DFT results

Pt₂Si [#189], under uniaxial strain of +2.4% in the [0001] direction; r2SCAN+rVV10; density of states within about 0.2 eV of the Fermi level: 0.201 states/eV per atom; energy relative to the unstrained cell: 3.122 meV/atom; uniaxial stress, positive in tension: 2.983 GPa
Ag2Sb8O21 [C2/m]; GGA-PBEsol; volume: 11.7 Å³ per atom
Ni3Fe [Pmmn], +1% biaxial strain in the (001) plane; EAM (force field); volume: 10.7 Å³ per atom [lab value: unstrained Ni3Fe (Pm-3m): volume 11.14 Å³/atom (diffraction)]
ordered PtS₀.₂₅Se₀.₇₅Te [#156], under uniaxial strain of -1% in the [0001] direction; DFT-LDA; density of states within about 0.4 eV of the Fermi level: 0.346 states/eV per atom
Ga6PAs3Sb2 [Cm]; GGA-PBEsol; density of states within about 0.4 eV of the Fermi level: 0.321 states/eV per atom
Cd₂SiMoO₇ [#8], under uniaxial strain of -1% in the [010] direction; GGA-PBEsol; energy relative to the unstrained cell: 0.267 meV/atom; uniaxial stress, positive in tension: -0.489 GPa
Au₄InSb [#5]; GGA-PBE; volume: 21.8 Å³ per atom
ordered Sc₀.₂₅Ga₀.₂₅Al₀.₅N [#111]; GGA-PBEsol; elastic Debye temperature: 643.8 K
ordered W₀.₂₅Mo₀.₇₅S₁.₅Se₀.₅ [#6], under uniaxial strain of +0.5% in the [010] direction; PBE0@PBE; computed smallest direct gap: 2.581 eV
Pt2Co2GeSi3 [Pm]; GGA-PBE; density of states within about 0.2 eV of the Fermi level: 0.248 states/eV per atom
Ru₉Pt [#187], at 1.5 gigapascals; optB88-vdW; density of states within about 0.2 eV of the Fermi level: 0.888 states/eV per atom
IrAl [Pm-3m], on the lattice of FeAl; GGA-PBE; mean distance to the nearest neighbour: 2.495 Å; mean distance from the Ir site to its 8 nearest neighbours: 2.495 Å
Sr₂TiCoO₆ [#123]; GGA-PBEsol; density of states within about 0.2 eV of the Fermi level: 0.429 states/eV per atom; spin polarisation near the Fermi level: -87.40 %
open-framework Si (Si24) [Cmcm], -1.5% biaxial strain in the (001) plane; PET-OMat-S (machine-learned potential) (remark: without LO-TO splitting); top optical phonon: 529 cm⁻¹ [lab value: unstrained Si (Fd-3m): highest zone-centre phonon 520 cm⁻¹ (Raman scattering)]
TaRuN₂ [#174], at 3 gigapascals; DFT-LDA; density of states within about 0.4 eV of the Fermi level: 0.652 states/eV per atom
CdSnMgO3 [Pmm2]; GGA-PBEsol; mean electron mass: 0.38 electron masses
ordered In₀.₂Ga₀.₆Al₀.₂N [#8], under uniaxial strain of +2% in the [100] direction; GGA-PBE; volume: 12.4 Å³ per atom
InAlPAs [R3m], -1% biaxial strain in the (0001) plane; GGA-PBEsol; lowest optical phonon at the zone centre (negative if imaginary): 64.86 cm⁻¹
ZnSiO3 [C2/m], -2.4% biaxial strain in the (010) plane; rigid-ion Morse (force field) (remark: doubtful: it relaxed to a cell whose proportions differ from the given one's by over 8%); energy relative to the unstrained cell: 7.135 meV/atom; mean in-plane stress, positive in tension: -4.206 GPa
Ba₂SrSn₃O₉ [#65]; rigid-ion Morse (force field); shear modulus (Hill average): 91.69 GPa; Young's modulus (Hill average): 229.5 GPa; Poisson's ratio (Hill average): 0.252; longitudinal speed of sound in a polycrystal: 6.332 km/s; transverse speed of sound in a polycrystal: 3.647 km/s; elastic Debye temperature: 502.1 K
AgBi2 [I4/mmm]; GGA-PBEsol; density of states within about 0.2 eV of the Fermi level: 0.524 states/eV per atom; mean Fermi velocity: 9.265 10⁵ m/s
Al4AsSb3 [I-42m], +2.4% biaxial strain in the (001) plane, other dimensions held; GGA-PBEsol (remark: doubtful); mean electronic relative permittivity: 12.13; long-wavelength refractive index (mean over directions): 3.483
NbSi2C3 [I-4m2], -2% uniaxial strain along [001]; LAK; density of states within about 0.2 eV of the Fermi level: 0.428 states/eV per atom
zinc-blende ZnS [F-43m]; revPBE+D3(BJ); volume: 19.1 Å³ per atom [lab value: volume 19.09 Å³/atom (diffraction)]
Sn2NTe [Pmm2]; DFT-LDA; volume: 21.8 Å³ per atom
ordered SnS₁.₂₅Se₀.₇₅ [#160], (0001) in-plane biaxial strain of +0.8%; DFT-LDA; lattice constant a: 7.417 Å; lattice constant c: 18.12 Å; density: 5.032 g/cm³; mean distance to the nearest neighbour: 2.597 Å; shortest distance from S to its first shell of neighbours: 2.560 Å; longest distance from S to its first shell of neighbours: 2.589 Å
Ba₂HfSi₂O₈ [#100]; MACE-MPA-0 (machine-learned potential) (remark: without LO-TO splitting); top optical phonon: 1017 cm⁻¹
K₂La₂SiC₃O₁₂ [#6]; GGA-PBEsol; volume: 13.9 Å³ per atom
Ca₂ScTaO₆ [#38]; MACE-MPA-0 (machine-learned potential); lowest optical phonon at the zone centre (negative if imaginary): -69.12 cm⁻¹
ordered InSe₀.₅S₀.₅, freestanding sheet; HSE06@PBE (remark: doubtful); electron affinity: 4.37 eV
Sb2SeTe2, sheet; PBEsol+SOC; computed band gap: 0.54 eV
CuGeAl2Se5 [P3m1]; rev-vdW-DF2; density: 5.263 g/cm³; mean distance to the nearest neighbour: 2.563 Å; lattice constant a: 3.713 Å; lattice constant c: 15.45 Å; mean distance from the Se site to its first shell of neighbours: 2.647 Å